monoclinic NaSb in P21/c
functional: r2SCAN
theoretical band-gap energy: 0.69 eV
observed: band gap = 0.8 eV (monoclinic, approximate)

orthorhombic Zr2Te in Cmcm, -3% (010) biaxial strain
functional: HSE06
theoretical band-gap energy: 0.00 eV

Ti3CrCN in Amm2, spins up-up-down
functional: HSE06
theoretical band-gap energy: 0.00 eV

orthorhombic NbCu3Al in Cmcm, -0.75% strain applied along the [001] axis
functional: r2SCAN+SOC
theoretical band-gap energy: 0.00 eV

C18H14N2O2S2 in P21/c
functional: DD-r2SCANH
theoretical band-gap energy: 3.55 eV
observed: optical gap = 2.46 eV (diffuse reflectance)

orthorhombic LaY2O4 in Cmcm, +1.5% (001) biaxial strain
functional: HISS
theoretical band-gap energy: 0.00 eV

monoclinic MgZnO2 in C2/m, (001)-plane biaxial strain: +3%, cell clamped out of plane
functional: HSE06
theoretical band-gap energy: 3.49 eV
observed: Mg0.5Zn0.5O (alloy): band gap = 4.5 eV (film, metastable solid solution)

rhombohedral Pb3Cd2Se5 in R-3m, +2% [11-20] uniaxial strain, lateral dimensions fixed
functional: optPBE-vdW
theoretical band-gap energy: 0.37 eV

rhombohedral barium hexafluoronickelate(IV) in R-3m, +4.5% (0001) biaxial strain
functional: r2SCAN-L
theoretical band-gap energy: 1.74 eV

tetragonal NbIr2Co in P4/mmm
functional: rMS-RPBEl
theoretical band-gap energy: 0.00 eV

tetragonal carbon diselenide in P42/mnm
functional: r2SCAN+D3(BJ)
theoretical band-gap energy: 2.47 eV

beta-gallium sesquiselenide in Cc, +1% [010] uniaxial strain, lateral dimensions fixed
functional: TASK
theoretical band-gap energy: 2.37 eV
observed: unstrained Ga2Se3 (β, Cc): band gap = 2.04 eV (77 K, indirect, electroabsorption)